We ran revPBE+D3 on 1:2 ordered perovskite Nb2MgBa3O9 and found that its lattice parameter a is 5.785 Å and its lattice parameter c is 7.099 Å. In the lab, it shows a = 5.776, c = 7.089 Å (perovskite, ceramic).
We ran rev-vdW-DF2 on rocksalt TiN (space group Fm-3m) and found that its bulk elastic modulus is 290 GPa. When it is measured, the bulk modulus is 270 GPa (polycrystal, 298 K).
When CdCl2-type CoCl2 is calculated with r2SCAN+D4, with HSE06's ε∞, the static dielectric constant κ is 5.4.
When Cu3Bi6S10I (space group Pnma) is calculated with PBE0, the lattice parameter a is 17.612 Å, the unit cell dimension b is 4.001 Å and the lattice parameter c is 27.513 Å. When it is measured, a = 17.476, b = 4.008, c = 27.391 Å (296 K, diffraction, on the paper's own axes).